Task: estimate the r2SCAN meta-GGA result for CaNi4P2 (#136).
Answer: elastic shear modulus 81 GPa and Young's modulus 209 GPa

Q: What does r²SCAN+rVV10 give for Rh3Te8 (#148)?
A: The elastic shear modulus is 50 GPa and the Young's modulus is 121 GPa.

Q: What does r2SCAN meta-GGA give for ordered Hf1.5Ti0.5InC (#156)?
A: The elastic shear modulus is 101 GPa and the Young's modulus is 244 GPa.

When TiSi (Pnma) is measured, the Young's modulus is 264 GPa (polycrystal, nanoindentation at 50 mN).
Task: estimate the r2SCAN meta-GGA result for FeB-type titanium monosilicide.
Answer: elastic shear modulus 106 GPa and Young's modulus 259 GPa

Q: What does r2SCAN meta-GGA give for MgPtF6 (#148)?
A: The elastic shear modulus is 30 GPa and the Young's modulus is 71 GPa.

Task: estimate the r2SCAN meta-GGA result for TiCo6Ge6 (#191).
Answer: elastic shear modulus 113 GPa and Young's modulus 283 GPa

Task: estimate the r²SCAN+rVV10 result for Pd5Se8 (F-43m).
Answer: elastic shear modulus 13 GPa and Young's modulus 36 GPa

Task: estimate the r²SCAN+U result for Mg3Ni3MnO8 (R-3m).
Answer: elastic shear modulus 104 GPa and Young's modulus 259 GPa